Simulation summary

With PBEsol, we obtain for Ca3Ti2O7 (space group Cmc21) (at 20 GPa) a calculated Eg^dir of 2.683 eV. In the lab, Ca3Ti2O7 (Cmc21) at ambient pressure shows a band gap of 3.94 eV (single crystal, 300 K, optical absorption).
With r2SCAN+rVV10, we obtain for F1 Mg1 P1 Pb1 (space group P4/nmm) a density ρ of 6.000 g/cm^3, an avg. NN distance rNN of 2.549 angstrom, an a of 4.169 angstrom, a unit-cell edge length c of 8.965 angstrom and an average distance from the Pb site to its 4 nearest neighbors of 2.532 angstrom.
With HSE06, we obtain for B1 Ga1 In2 P4 (space group Amm2) an average volume per atom of 20.2 Å³/atom.
With r2SCAN, we obtain for triclinic Ag2Mo2O7 a heat of formation of -1.60 eV/atom.
With MACE-MPA-0 (machine-learned potential), we obtain for Al1 Cr1 F6 (space group R-3) an elastic stiffness constant C44 of 61.61 GPa, a Poisson's ratio (Hill) of -0.008, a speed of sound (longitudinal, polycrystalline) of 5.573 km/s, a vt (polycrystal) of 3.956 km/s and an elastic-constant Debye temperature TD of 546.6 K.
With HSE06+D3, we obtain for C8H8O2Te2 (space group P-1) an average volume per atom of 12.4 Å³/atom.
Calculations on O10 Sr4 Ti3 (space group I4/mmm) (pressure: 12 GPa) with r2SCAN yield an electron band mass of 0.62 m_0.
Calculations on hexagonal GaP (shear strain of +1.5% between the [1-100] and [0001] directions) with r2SCAN yield a hole effective mass (harmonic mean over directions) of 0.281 m_0, a strain energy Es of 0.669 meV/atom and a shear stress of 0.715 GPa. As measured, unstrained GaP (F-43m) has a hole mass of 0.6 m_e (single value).
Calculations on C7H8N4S (space group P2_1) (biaxial ε∥ = -2%, (001) plane) with rVV10 (remark: doubtful: the cell isn't fully relaxed) yield an average volume per atom of 9.7 Å³/atom. In experiments on unstrained C7H8N4S (P21), the volume is 10.49 Å³/atom (296 K, diffraction).
With PBEsol, we obtain for Co3 Ni1 Ta1 Ti1 (space group R3m) an average volume per atom of 12.0 Å³/atom.
With v2-sregTM, we obtain for C3H12AlN (space group R3m) (biaxial ε∥ = +3.6%, (11-20) plane) (remark: doubtful) a hole effective mass (harmonic mean over directions) of 3.399 m_0.
With r2SCAN-L, we obtain for Ti2ZrSe2Te4 (space group P3m1) a calculated energy band gap of 0.00 eV.
With rev-vdW-DF2, we obtain for MnTe2 (space group C2/m) an average distance from the Mn site to its 6 nearest neighbors of 2.672 angstrom.
With MACE-MPA-0 (machine-learned potential), we obtain for Pt7 Zr2 (space group C2/m) (remark: without LO-TO splitting) a top zone-centre optical mode of 259 cm^-1.
Calculations on Ca4Bi2O (space group I4/mmm) with TASK yield a calculated Eg^dir of 2.186 eV.
With PBEsol, we obtain for Au1 C2 K1 N2 (space group R-3m) (remark: doubtful: two programs disagree under PBEsol) an average volume per atom of 22.4 Å³/atom. Experimentally, Au1 C2 K1 N2 (R-3) has a volume of 22.41 Å³/atom (diffraction).